Simulation summary

At the RPBE level, Si<sub>Ge</sub> in LaCu<sub>2</sub>Ge<sub>2</sub> in #139 (10% Si-doped) shows a N(E) within ~0.4 eV of E<sub>F</sub> of 0.278 states/eV per atom.
At the rev-vdW-DF2 level, Se<sub>I</sub> (next to 4 Hf) in Hf<sub>2</sub>P<sub>3</sub>I<sub>3</sub> in #6 (8.33% Se-doped) shows a N(E) within ~0.4 eV of E<sub>F</sub> of 0.240 states/eV per atom.
At the rev-vdW-DF2 level, the point defect I(Te) (next to 3 Nb) in NbWTe4 in No. 187 (substitution level 1/16) shows a N(E) within ~0.4 eV of E<sub>F</sub> of 0.339 states/eV per atom.
At the DFT (LDA) level, ThAl<sub>2</sub> in #227 shows a N(E) within ~0.4 eV of E<sub>F</sub> of 0.841 states/eV per atom.
At the RPBE level, Bi<sub>Nb</sub> in NbWSe<sub>3</sub>Te in #156 (1 out of 4) shows a N(E) within ~0.4 eV of E<sub>F</sub> of 0.409 states/eV per atom.
According to LAK, Co<sub>2</sub>Ni<sub>4</sub>P<sub>3</sub> in #38 has a N(E) within ~0.4 eV of E<sub>F</sub> of 0.329 states/eV per atom.
At the DFT (r2SCAN) level, a neutral Ti vacancy in TiC in P63/mmc (32-atom cell) shows a N(E) within ~0.4 eV of E<sub>F</sub> of 0.230 states/eV per atom.
According to DFT (r2SCAN), W<sub>2</sub>MoCrN<sub>4</sub> in #8 has a N(E) within ~0.4 eV of E<sub>F</sub> of 0.449 states/eV per atom, a spin polarisation of the electronic states near the Fermi level of 21.84 % and a maximum local spin moment of 2.142 μ_B.
At the WC level, neutral Vac<sub>Si</sub> (site 1 of 9) in Si<sub>3</sub>C in #156 (36-atom supercell) shows a N(E) within ~0.4 eV of E<sub>F</sub> of 0.169 states/eV per atom.
At the WC level, Ni in #225 shows a N(E) within ~0.4 eV of E<sub>F</sub> of 1.500 states/eV per atom, a spin polarisation of the electronic states near the Fermi level of -65.34 % and a maximum local spin moment of 0.670 μ_B. Measurements on it find an ordered moment of 0.6 μB (for Ni, reduced to saturation at 0 K).
At the r2SCAN+SOC level, WTi<sub>3</sub>Si<sub>2</sub>Ge<sub>2</sub> in #6 shows a N(E) within ~0.4 eV of E<sub>F</sub> of 0.541 states/eV per atom.
At the DFT (PBEsol) level, neutral Au<sub>Ag</sub> in L12 Au<sub>3</sub>Ag in #221 (32-atom supercell) shows a N(E) within ~0.4 eV of E<sub>F</sub> of 0.291 states/eV per atom.
At the PBE+D3(BJ) level, Se<sub>As</sub> in cubic SiAs<sub>2</sub> (1 out of 16) shows a N(E) within ~0.4 eV of E<sub>F</sub> of 0.209 states/eV per atom.
According to SCAN, Ta<sub>Nb</sub> (site 1 of 5) in NbSiC<sub>2</sub> in #6 (20% Ta-doped) has a N(E) within ~0.4 eV of E<sub>F</sub> of 0.285 states/eV per atom.
At the DFT (PBEsol) level, In substituting for Fe in Co3NiFe8 in Pm-3m (1 in 16) shows a N(E) within ~0.4 eV of E<sub>F</sub> of 0.871 states/eV per atom, a spin polarisation of the electronic states near the Fermi level of -46.58 %, a net magnetic moment of the simulation cell (spin only) of 50.15 μ_B and a maximum local spin moment of 2.677 μ_B.
According to DFT (LDA), Ga<sub>Si</sub> in fluorite-type CoSi<sub>2</sub> in #225 (1 out of 16) has a N(E) within ~0.4 eV of E<sub>F</sub> of 0.402 states/eV per atom.